First-principles data

Calculations on B2 PdAl (Pm-3m) (+0.5% biaxial strain in the (110) plane) with PBE yield a density of 7.567 g/cm³, a mean distance to the nearest neighbour of 2.661 Å, a shortest distance from Al to its first shell of neighbours of 2.661 Å, a longest distance from Al to its first shell of neighbours of 2.678 Å and a strain normal to the (110) plane of -0.458 %. When unstrained PdAl (cubic, Pm-3m) is measured, the density is 7.812 g/cm³ (phase stable above 1128 K, X-ray). Calculations on BiRuO3 (R3c) (+0.5% equibiaxial strain in (0001)) with MACE-MPA-0 (machine-learned potential) yield a volume of 12.8 Å³ per atom. Calculations on Cd3ZnS2Se2 (Pm) (ε_[010] = -0.75%, uniaxial) with PET-MAD-S 1.6 (machine-learned potential) yield a volume of 25.4 Å³ per atom. With PBEsol, we obtain for NiSn (Pnma) (remark: without LO-TO splitting) a highest zone-center phonon of 221 cm⁻¹. Calculations on In3GaSe4 (P3m1) with PET-MAD-S 1.6+D3(BJ) (machine-learned potential) yield a lowest optical phonon at the zone centre (negative if imaginary) of 18.21 cm⁻¹. Calculations on ThRh2 (Fd-3m) with r2SCAN yield a volume of 18.4 Å³ per atom. When ThRh2 (P63/mmc) is measured, the volume is 18.09 Å³/atom (diffraction). With PBEsol, we obtain for VTaO4 (I-4m2) (spins alternating (101) planes) a computed band gap of 0.00 eV. Calculations on NbAlCoNi (Pmmm) (on the lattice of NbRuCoNi) with PBE yield a magnetic moment of 0.00 μB per atom.